Task: estimate the SevenNet-l3i5 (machine-learned potential) result for NbCrCN in No. 156 (biaxially strained by +1% in the (11-20) plane).
Answer: total energy per atom referenced to zero strain 4.226 meV atom⁻¹ and avg. in-plane stress (+ = tension) 3.312 GPa

Q: What does r²SCAN give for magnesium mercury zinc sulfide (MgHgZn2S4) in No. 156 (P3m1 configuration, 20% heteroatomic pairs)?
A: The volume is 21.8 Å³/atom.

Q: What does PBEsol give for yttrium orthoferrite (YFeO3) in No. 194 (biaxially strained by +4.5% in the (0001) plane) (remark: not the ground state)?
A: The density of states within about 0.2 eV of the Fermi energy is 0.474 states/eV per atom, the spin polarization P close to the Fermi level is 16.43 %, the maximum local spin moment is 2.999 Bohr magnetons, the total energy per atom referenced to zero strain is 22.61 meV atom⁻¹ and the avg. in-plane stress (+ = tension) is 6.430 GPa.

Q: What does PBEsol give for FeCoPdNi in Pmmm (+1.5% biaxial strain in the (100) plane)?
A: The volume is 11.9 Å³/atom.

Task: estimate the PBEsol result for Zn5S4Se in No. 160 (+0.5% [1-100] uniaxial strain).
Answer: lattice constant c 46.94 Å, density 4.460 g/cm³, nearest-neighbor distance averaged over all atoms 2.331 Å, shortest Zn–neighbor distance in the first coordination shell 2.316 Å, maximum distance from Zn to its first-shell neighbors 2.438 Å and mean ε_trans -0.114 %

Task: estimate the revTPSS result for hafnium osmium silicide (HfOsSi) in No. 189.
Answer: density of states within about 0.2 eV of the Fermi energy 0.429 states/eV per atom

Task: estimate the vdW-DF-cx result for an isolated sheet of Sn3Se5Te (remark: doubtful).
Answer: valence band maximum below the vacuum level 5.45 eV

Task: estimate the MEAM (force field) result for the Mn-Fe-Co compound Mn3Fe4Co in No. 12 (-2% [100] uniaxial strain).
Answer: volume 11.7 Å³/atom

Q: What does PBEsol give for PtCoGeSi in Pm (+1.5% biaxial strain in the (100) plane)?
A: The length of lattice vector a is 5.260 Å, the b-axis lattice constant is 3.481 Å, the lattice constant c is 6.100 Å, the density is 10.55 g/cm³, the nearest-neighbor distance averaged over all atoms is 2.338 Å and the shortest Si–neighbor distance in the first coordination shell is 2.281 Å.

Q: What does PBE0@PBE give for SnGe3O8 in No. 65 (-4.5% uniaxial deformation along [001], cell otherwise fixed)?
A: The calculated energy gap is 4.11 eV.

In experiments on unstrained CdTe (F-43m), the volume is 34.01 Å³/atom (diffraction).
Q: What does PBE+D3(BJ) give for cubic cadmium telluride (+1% [111] uniaxial strain)?
A: The volume is 35.1 Å³/atom.

Task: estimate the PBE result for lead bromide iodide (PbIBr) in No. 129 (remark: without LO-TO splitting).
Answer: maximum zone-center phonon frequency (no LO-TO splitting) 109 cm⁻¹

Task: estimate the r²SCAN result for tungsten molybdenum nitride (WMo3N4) in No. 12 (biaxially strained by -1.2% in the (100) plane).
Answer: density of states within about 0.2 eV of the Fermi energy 0.432 states/eV per atom, total energy per atom referenced to zero strain 6.411 meV atom⁻¹ and avg. in-plane stress (+ = tension) -8.220 GPa

As measured, unstrained SiO2 (P42/mnm) has an optical gap of 8.75 eV (single crystal, 290 K, optical absorption threshold).
Q: What does HSE06@PBE give for SiO2 in P6222 (-1% biaxial strain in the (0001) plane)?
A: The calculated smallest valence-to-conduction band gap at the same k-point is 7.538 eV.

Task: estimate the PET-OMat-S (machine-learned potential) result for zirconium titanium nitride (ZrTiN2) in No. 166 (at 20 GPa).
Answer: volume 10.2 Å³/atom

Task: estimate the LDA result for SnGeSe2 in No. 26 (biaxially strained by +1% in the (001) plane).
Answer: volume 24.1 Å³/atom